Task: estimate the HSE12s result for bixbyite In2O3 (+1.2% biaxial strain in the (001) plane).
Answer: theoretical minimum direct energy gap 2.821 eV
Experimentally, unstrained In2O3 (cubic bixbyite, Ia-3) has a band gap of 2.9 eV.

Task: estimate the PBEsol result for Ca2Co3Au (R-3m).
Answer: K0 104 GPa

Q: What does vdW-DF give for La4RuCu (Cmmm)?
A: The average volume per atom is 35.3 Å^3/atom.

Task: estimate the PBEsol result for HgF2 (Fm-3m).
Answer: formation enthalpy -1.45 eV/atom
Experiment gives it a formation enthalpy of -422.6 kJ/mol (cubic, 298 K).

Q: What does HSE06 give for Hf2GeAs3 (P-4m2)?
A: The density of states within about 0.2 eV of the Fermi energy is 0.259 states/eV per atom.

Q: What does HSE06 give for LiHfPtGa (F-43m)?
A: The theoretical energy gap is 1.82 eV.

Task: estimate the GLLB-SC result for WN2 (Fd-3m) (+1.2% biaxial strain in the (001) plane).
Answer: theoretical minimum direct energy gap 1.571 eV

Task: estimate the rVV10 result for Hf4S2Se5Te (P3m1).
Answer: average volume per atom 25.6 Å^3/atom

Q: What does PET-OMAD-S (machine-learned potential) give for Au2Al2S2TeSe (P1)?
A: The shear modulus (VRH average) is 15.20 GPa, the Hill Young's modulus EH is 38.07 GPa, the Poisson's ratio (Hill) is 0.252, the speed of sound (longitudinal, polycrystalline) is 2.671 km s⁻¹, the transverse elastic wave velocity in the polycrystal is 1.538 km s⁻¹ and the θD from the mean sound velocity is 178.2 K.

Task: estimate the OFR2 result for Pt3Pd2Cu (P-3m1).
Answer: density of states within about 0.2 eV of the Fermi energy 1.538 states/eV per atom

Task: estimate the r2SCANh result for TiSnTeSSe2 (P1) (remark: doubtful: it includes the strain energy of another functional's geometry).
Answer: enthalpy of mixing ΔH_mix from the C2 end members TiSnS2Se2 and TiSnTe2Se2 2.985 meV atom⁻¹

Task: estimate the PBEsol result for AgRhSe2 (R3m).
Answer: formation enthalpy -0.20 eV/atom

Q: What does LDA (VWN) give for V5Pt (Cmmm)?
A: The density of states within about 0.2 eV of the Fermi energy is 0.861 states/eV per atom.

Task: estimate the PBEsol result for CaLaPdAu (Amm2) (on the lattice of CaLaPdCu).
Answer: bulk resistivity at room temperature 23.2 micro-ohm cm

Task: estimate the r2SCAN+D3(BJ)-ATM result for LaCuO2 (P63/mmc).
Answer: average volume per atom 18.0 Å^3/atom
Experimentally, LaCuO2 (R-3m) has a volume of 18.10 Å³/atom (diffraction).

Task: estimate the PBEsol result for NiCd (Pnma) (remark: without LO-TO splitting).
Answer: highest phonon wavenumber at q = 0 (without LO–TO splitting) 217 1/cm

Task: estimate the HSE06 result for SnSi2 (Imma) (-2.25% biaxial strain in the (001) plane, other dimensions held).
Answer: density of states within about 0.2 eV of the Fermi energy 0.067 states/eV per atom

Q: What does r2SCAN+SOC give for Zr3TiBi2As2 (P3m1)?
A: The formation enthalpy is -0.89 eV/atom.

Task: estimate the BLYP result for FeCoSi2 (P4/mmm) (remark: doubtful: it includes the strain energy of another functional's geometry).
Answer: formation enthalpy 0.00 eV/atom

Task: estimate the HSE06+D3 result for MgSnO2 (I4mm) (+1% biaxial strain in the (100) plane) (remark: without LO-TO splitting).
Answer: highest phonon wavenumber at q = 0 (without LO–TO splitting) 595 1/cm

Task: estimate the r2SCAN result for Ni2PdS4 (Cmmm) (at 6 GPa).
Answer: lowest zone-center optical phonon frequency (negative if imaginary) 102.3 1/cm

Task: estimate the r2SCAN result for Cd8S2Te3Se3 (P1).
Answer: average volume per atom 30.2 Å^3/atom

Task: estimate the PBEsol result for Rh2InSn (P4/mmm).
Answer: formation enthalpy -0.40 eV/atom

Task: estimate the GW (G₀W₀@HSE06) result for BeH2 (I-42d) (-1.2% uniaxial strain along [100]).
Answer: theoretical minimum direct energy gap 9.032 eV

Q: What does PBEsol give for Zr2ZnIn (I4/mmm)?
A: The mean ρ0 × λ over crystal directions is 11.40 10⁻¹⁶ Ω m², the basal-plane ρλ is 9.220 10⁻¹⁶ Ω m², the ρλ along the c-axis is 21.64 10⁻¹⁶ Ω m², the Poisson's ratio (Hill) is 0.318, the speed of sound (longitudinal, polycrystalline) is 4.655 km s⁻¹ and the transverse elastic wave velocity in the polycrystal is 2.404 km s⁻¹.

Q: What does OFR2 give for Ta3Au (P4/mmm)?
A: The theoretical energy gap is 0.00 eV.
As measured, Ta3Au (A15, Pm-3n) has a band gap of 0 eV (a metal, no gap).

Q: What does r2SCAN+SOC give for Ta3NbPt (Cm) (remark: doubtful: it includes the strain energy of another functional's geometry)?
A: The formation enthalpy is -0.22 eV/atom.

Task: estimate the PBEsol result for Sn3SiGe4 (Cm) (at 1 GPa).
Answer: theoretical energy gap 0.00 eV

Task: estimate the r2SCAN result for ordered Ba0.5Sr0.5Ga2 (P6/mmm).
Answer: ρλ along the c-axis 70.42 10⁻¹⁶ Ω m²

Q: What does PBEsol give for B3GaSb4 (P3m1)?
A: The formation enthalpy is 0.37 eV/atom.

Q: What does PET-MAD-S 1.6 (machine-learned potential) give for BaSiN2 (I-42d)?
A: The average volume per atom is 14.3 Å^3/atom.
When BaSiN2 (Cmce) is measured, the volume is 15.09 Å³/atom (150 K, diffraction).

Task: estimate the r2SCAN result for MgHg3Se3Te (P3m1).
Answer: formation enthalpy -0.52 eV/atom